At the r2SCAN+SOC level, the point defect Pt_Pd⁰ (11-fold site) in Pt2Pd7 (P-62m, #189) (27-atom cell) shows a mean density of states in a window of roughly ±0.4 eV centred on E_F of 1.548 states/eV per atom. According to HSE06, the (110) surface of MgHfPtPd (F-43m, #216) (9.1 Å film) has a theoretical electronic band gap of 0.00 eV. According to HSE06, MgCo3Al2 (P4/mmm, #123) has a theoretical electronic band gap of 0.00 eV. At the r2SCAN+rVV10 level, WNi3Zn2 (P4/mmm, #123) shows a mean density of states in a window of roughly ±0.2 eV centred on E_F of 0.539 states/eV per atom. At the PET-OMat-S (machine-learned potential) level, Ti2V2W3 (R-3m, #166) shows an elastic stiffness coefficient c44 of 45.81 GPa, a ν (Hill average) of 0.397, a v_L (polycrystal) of 4.688 km/s, a speed of sound (shear waves, polycrystal) of 1.939 km/s and a θ_D from the mean sound velocity of 262.3 K. At the LDA level, the point defect Ga_Ge in Cu2ZnGeS2Te2 (Fmm2, #42) (1 in 4) shows a mean density of states in a window of roughly ±0.4 eV centred on E_F of 0.189 states/eV per atom. According to r2SCAN, the point defect Vac_Mg⁰ in MgV2Pd9 (P4/mmm, #123) (48-atom cell) has a mean outward NN displacement Δr around the defect of -0.025 Å and a largest displacement of a host atom of 0.038 Å. According to r2SCAN+rVV10, Bi6Sb4SeS (C2/m, #12) has a mean density of states in a window of roughly ±0.4 eV centred on E_F of 0.452 states/eV per atom. At the MS0 level, vanadium substituting for tungsten in WOCl4 (I4, #79) (1 in 5) shows a total spin magnetic moment of the cell of 1 Bohr magnetons and a largest on-site spin moment of 0.203 Bohr magnetons. At the r2SCAN level, the (100) surface of LaIr2GeSi (I4mm, #107) (16.5 Å film) shows a mean density of states in a window of roughly ±0.2 eV centred on E_F of 0.434 states/eV per atom. In experiments on undoped Cu2ZnGeS4 (I-4), the band gap is 2.25 eV (single crystal, spectroscopic ellipsometry at room temperature). According to HSE06, the point defect Ni_Cu (site 2 of 2) in kesterite Cu2ZnGeS4 (12.5% Ni) has a theoretical largest energy gap near the Fermi level of 1.858 eV, a theoretical occupied-unoccupied gap of 1.858 eV, a total spin magnetic moment of the cell of 1 Bohr magnetons and a largest on-site spin moment of 0.936 Bohr magnetons. According to r2SCAN, a neutral In interstitial in ZnInGaSe3Te (P1) (35-atom cell, from the pure elements) has a ΔE_f of 2.24 eV. At the HSE12s level, the point defect Y_Sc⁰ in YScB4 (P6/mmm, #191) (24-atom cell) shows a mean density of states in a window of roughly ±0.4 eV centred on E_F of 0.243 states/eV per atom. At the HSE06 level, CaHF (Pmc21, #26) shows a formation energy of -2.29 eV per atom. According to HSE06, the (10-10) surface of Zr3PtPd2Al3 (P-62m, #189) (6.0 Å film) (remark: doubtful: it includes the strain energy of another functional's geometry) has a surface energy γ of 2.01 J/m^2. According to PBEsol, Ta5Mn4Fe (P4/mmm, #123) has a lattice constant a of 3.028 Å, a c-axis lattice parameter of 15.09 Å, a mass per unit volume of 14.16 g/cc, a mean nearest-neighbour distance of 2.614 Å and a smallest interatomic separation of 2.608 Å. At the r2SCAN level, the point defect Zn_In in Ti2In (I4/mmm, #139) (1 in 9) shows an energy of substitution of 0.24 eV. According to PBEsol+SOC, ZrTiI5Br (Cm) (remark: doubtful: it includes the strain energy of another functional's geometry) has a Zr2I5Br–Ti2I5Br mixing energy (Amm2 endmembers as reference) of -6.277 meV per atom. At the LDA level, Nb substituting for Mo in MoOCl3 (P21/c) (1 in 8) shows a total spin magnetic moment of the cell of 7 Bohr magnetons and a largest on-site spin moment of 0.777 Bohr magnetons. At the vdW-DF2 level, PbSnSSe (Cm) shows a theoretical minimum vertical band gap of 0.276 eV. At the PBEsol+SOC level, a slab model of the (110) surface of K2NiO2 (about 11 Å thick) shows a largest on-site spin moment of 1.198 Bohr magnetons and a largest magnitude of the atomic orbital moment μ_L of 0.011 Bohr magnetons. According to mTASK, Zn7Al (P-6m2, #187) has a mean density of states in a window of roughly ±0.4 eV centred on E_F of 0.190 states/eV per atom. According to AM05, MgAl2S4 (I-42m) has an electron effective mass of 0.43 m0. According to GAM, the point defect V_Cl⁰ in Rb2GeCl4Br2 (I4/mmm, #139) (36-atom cell, from the pure elements) (remark: doubtful: it includes the strain energy of another functional's geometry) has a ΔE_f of 1.31 eV.